Ni2Ga3 (P-3m1): theory against experiment

### Lattice constant a
| source | value | notes |
|---|---|---|
| PBE | 4.076 Å | calculated |
| PBEsol | 4.006 Å | calculated |
| expt. | 4.054 Å | β', trigonal or hexagonal |

### Lattice constant c
| source | value | notes |
|---|---|---|
| PBE | 4.92 Å | calculated |
| PBEsol | 4.849 Å | calculated |
| expt. | 4.9 Å | D5_13 type |
| expt. | 4.882 Å | β', trigonal or hexagonal |
| expt. | 4.89 Å | D5_13 |

### Volume
| source | value | notes |
|---|---|---|
| r2SCAN | 13.59 Å³/atom | calculated |
| SevenNet-0 (machine-learned potential) | 14.11 Å³/atom | calculated |
| SCAN | 13.37 Å³/atom | calculated |
| MACE-MPA-0 (machine-learned potential) | 14.18 Å³/atom | calculated |
| PET-OMAD-S (machine-learned potential) | 13.53 Å³/atom | calculated |
| LDA | 13.14 Å³/atom | calculated |
| SevenNet-l3i5 (machine-learned potential) | 14.1 Å³/atom | calculated |
| AM05 | 13.47 Å³/atom | calculated |
| revPBE | 14.61 Å³/atom | calculated |
| PET-OMat-S (machine-learned potential) | 14.09 Å³/atom | calculated |
| vdW-DF2 | 15.9 Å³/atom | calculated |
| r2SCAN+rVV10 | 13.45 Å³/atom | calculated |
| PBEsol | 13.5 Å³/atom | calculated |
| PBE | 14.16 Å³/atom | calculated |
| expt. | 13.89 Å³/atom | diffraction |